optB88-vdW gives neutral interstitial copper (Cu_i) in Pb4SSe3 (space group Pmm2, #25) (32-atom host supercell) a theoretical widest gap near the Fermi level of 0.302 eV and a theoretical gap between filled and empty levels of 0.000 eV.
In the lab, undoped Mg2SiO4 (forsterite, Pnma) shows an optical gap of 7.5 eV (single crystal, onset of absorption, possibly excitonic, band gap may be higher, optical transmission). HSE06 predicts that a tin dopant on a magnesium site (Sn_Mg) in dimagnesium silicate (space group Fd-3m, #227) (1 of 16 replaced) has a theoretical widest gap near the Fermi level of 3.060 eV and a theoretical gap between filled and empty levels of 3.038 eV.
LC-ωPBE gives neutral interstitial hydrogen (H_i) in K2RuBr6 (space group C2/m, #12) (36-atom host supercell) (remark: doubtful) a theoretical widest gap near the Fermi level of 4.402 eV and a theoretical gap between filled and empty levels of 4.402 eV.
Measurements on undoped HfO2 (monoclinic, P21/c) find a band gap of 5.8 eV. PBEsol gives a titanium dopant on a hafnium site (Ti_Hf) in cotunnite hafnium(IV) oxide (space group Pnma, #62) (1 of 16 replaced) a theoretical widest gap near the Fermi level of 2.608 eV and a theoretical gap between filled and empty levels of 2.608 eV.
In experiments on undoped ZnO (P63mc), the band gap is 3.37 eV (300 K). HSE06 gives Ag substituting for Zn (site 6 of 6) in ZnO (space group P3m1) (5.56% Ag) a theoretical widest gap near the Fermi level of 1.382 eV, a theoretical gap between filled and empty levels of 0.203 eV, a net spin moment of the cell of 1 μB and a largest spin moment on one atom of 0.383 μB.
HSE06 gives H2MnP2O7 (space group C2/c, #15) a theoretical widest gap near the Fermi level of 5.546 eV, a theoretical gap between filled and empty levels of 5.546 eV and a largest spin moment on one atom of 4.399 μB.
In experiments on undoped BaZr0.5Sn0.5O3 (alloy, Pm-3m), the band gap is 4.2 eV (UV-vis diffuse reflectance at room temperature). DSH gives a neutral Sn interstitial in Ba2ZrSnO6 (space group P4/mmm) (30-atom cell) a theoretical widest gap near the Fermi level of 4.129 eV and a theoretical gap between filled and empty levels of 4.129 eV.
HSE06 gives InAl4As2Sb3 (space group R3m, #160) a theoretical widest gap near the Fermi level of 0.435 eV and a theoretical gap between filled and empty levels of 0.435 eV.
HSE06 predicts that a tin dopant on a silicon site (Sn_Si) in wurtz-stannite Cu2HgSiS4 (1 of 4 replaced) has a theoretical widest gap near the Fermi level of 1.492 eV and a theoretical gap between filled and empty levels of 1.492 eV.
RS-DDH gives a neutral Cl vacancy in MnN4H8Cl2 (space group C2/m) (45-atom cell) a theoretical widest gap near the Fermi level of 3.166 eV, a theoretical gap between filled and empty levels of 2.068 eV, a net spin moment of the cell of 14 μB and a largest spin moment on one atom of 4.591 μB.
PBEsol gives a neutral zinc-on-cadmium antisite defect (Zn_Cd) in CdHgZn2S4 (space group Pm, #6) (32-atom host supercell) a theoretical widest gap near the Fermi level of 0.792 eV and a theoretical gap between filled and empty levels of 0.792 eV.
HSE06 predicts that a copper dopant on a tin site (Cu_Sn) in orthorhombic dicadmium stannate (1 of 4 replaced) has a theoretical widest gap near the Fermi level of 1.423 eV, a theoretical gap between filled and empty levels of 1.423 eV, a net spin moment of the cell of 1 μB and a largest spin moment on one atom of 0.498 μB.
HSE06 gives Ga4BAs3Sb2 (space group Cm, #8) a theoretical widest gap near the Fermi level of 0.940 eV and a theoretical gap between filled and empty levels of 0.940 eV.
rMS-RPBEl predicts that a tin dopant on an aluminum site (Sn_Al) (site 1 of 2) in Ga3Al4P7 (space group Imm2, #44) (1 of 8 replaced) has a theoretical widest gap near the Fermi level of 1.499 eV and a theoretical gap between filled and empty levels of 0.000 eV.
DD-RSH-CAM predicts that a neutral O vacancy in HgB2SnO6 (space group R-3) (40-atom cell) has a theoretical widest gap near the Fermi level of 3.891 eV and a theoretical gap between filled and empty levels of 3.891 eV.
r2SCAN gives Ba2CuF6 (space group Cmce, #64) a theoretical widest gap near the Fermi level of 3.237 eV and a theoretical gap between filled and empty levels of 1.651 eV.